First-principles data

- MnRh2Ti (Fm-3m): r2SCAN N(E) within ~0.4 eV of E_F 0.304 states/eV per atom, spin polarization ratio near the Fermi energy 19.27 %, maximum local spin moment 3.942 μ_B
- tetragonal germania, Bi on the Ge site (BiGe), substituted fraction x = 1/8: r2SCAN+rVV10 (remark: doubtful) total magnetization of the cell 0.250 μ_B, maximum local spin moment 0.061 μ_B
- beta-beryllium oxide(110) surface, d_slab = 8.2 Å: SevenNet-l3i5 (machine-learned potential) (remark: doubtful: the cell's symmetry or starting geometry may have kept it from a lower structure) surface energy σ 3.5 J/m^2
- SrCd2As2 (P-3m1), at a (0001) biaxial strain of +1.2%, indices referred to the ordered structure's axes: PBEsol unit-cell parameter a 4.495 angstrom, c lattice constant 7.274 angstrom [experiment: unstrained SrCd2As2 (P-3m1): a = 4.46, c = 7.42 Å]
- RuNiGaAl(110) surface (P4mm), d_slab = 4.2 Å: PBE workfunction 4.7 eV
- MgZnSe2 (R-3m): MACE-MPA-0 (machine-learned potential) (remark: without LO-TO splitting) highest-frequency Γ mode without LO–TO splitting 247 cm-1
- Ga3SbAs2 (P3m1), (11-20) surface, 8.4 Å film: PBE CBM depth below vacuum 3.9 eV
- LaZr3Si4 (Pm), Nb on the Zr site (NbZr) (site 2 of 3), ε_biaxial = -0.75%, strain plane (001) in the ordered-cell basis, Nb doping level 16.7%: WC N(E) within ~0.4 eV of E_F 0.440 states/eV per atom
- Nb2VCN2(001) surface (I4/mmm), d_slab = 6.7 Å: r2SCAN N(E) within ~0.2 eV of E_F 0.611 states/eV per atom
- Nb8As3P5 (Cm), neutral native As interstitial (As_i), 32-site supercell: r2SCAN largest displacement magnitude among host-lattice atoms 1.931 angstrom
- gray antimony (Sb), (0001) face, d_slab = 14.7 Å: PET-OMAD-S (machine-learned potential) surface energy σ 0.3 J/m^2
- VGeSn(010) surface (Fdd2), d_slab = 4.5 Å: PBEsol surface energy σ 1.1 J/m^2
- Mg3SSe2 (P-3m1), (10-10) surface, 13.1 Å film: LAK (remark: doubtful: it includes the strain energy of another functional's geometry) surface energy σ 1.0 J/m^2
- galena (lead(II) sulfide): r2SCAN mean atomic volume 27 A^3/atom [experiment: volume 25.98 Å³/atom (200 K, diffraction)]
- KBiTe2 (R-3m), P substituting for Te, under -0.8% of biaxial strain in the (0001) plane, 1 in 14: MACE-MPA-0 (machine-learned potential) ΔE_sub 1.4 eV
- Hf2Zr3N5 (C2/m), neutral Hf-site vacancy (VHf), 30-site supercell: PBEsol N(E) within ~0.4 eV of E_F 0.254 states/eV per atom
- CoNi2Al3 (P-3m1), (10-10) surface, 14.0 Å film: MACE-MPA-0 (machine-learned potential) surface energy σ 2.0 J/m^2
- RbScO2 (P63/mmc): SevenNet-l3i5 (machine-learned potential) mean atomic volume 15 A^3/atom [experiment: volume 14.63 Å³/atom (diffraction)]
- WMoSe4 (P-6m2), neutral antisite Se on the Mo sublattice (SeMo), 24-site supercell: vdW-DF-cx (remark: doubtful: the moment doesn't fit the electron count, so bands are partly filled on this k-mesh) total magnetization of the cell 0.625 μ_B, maximum local spin moment 0.227 μ_B
- SnBiSbTe4 (R3m), free-standing 2D crystal, 2-layer stack: rev-vdW-DF2 average nearest-neighbor distance 3.100 angstrom, thickness between the outermost atoms 25.21 angstrom, average interlayer spacing 14.01 angstrom
- Mo4ReS10 (Cm), sheet, 1 layer: PBE+D3(BJ) average nearest-neighbor distance 2.390 angstrom, thickness between the outermost atoms 3.186 angstrom, unit-cell parameter a 3.147 angstrom, b-axis lattice constant 27.51 angstrom
- PbCd2SeTe2 (Cm), neutral Te-site vacancy (VTe) (site 4 of 4), 36-site supercell: r2SCAN mean outward displacement of first-shell atoms from the defect site -0.687 angstrom, largest displacement magnitude among host-lattice atoms 0.972 angstrom
- TiCrTa2O8 (Imm2): HSE06 calculated electronic band gap 1.7 eV
- B2 NiMn(110) surface (Pm-3m), d_slab = 8.1 Å: PBE (remark: doubtful: it includes the strain energy of another functional's geometry) surface energy σ 1.7 J/m^2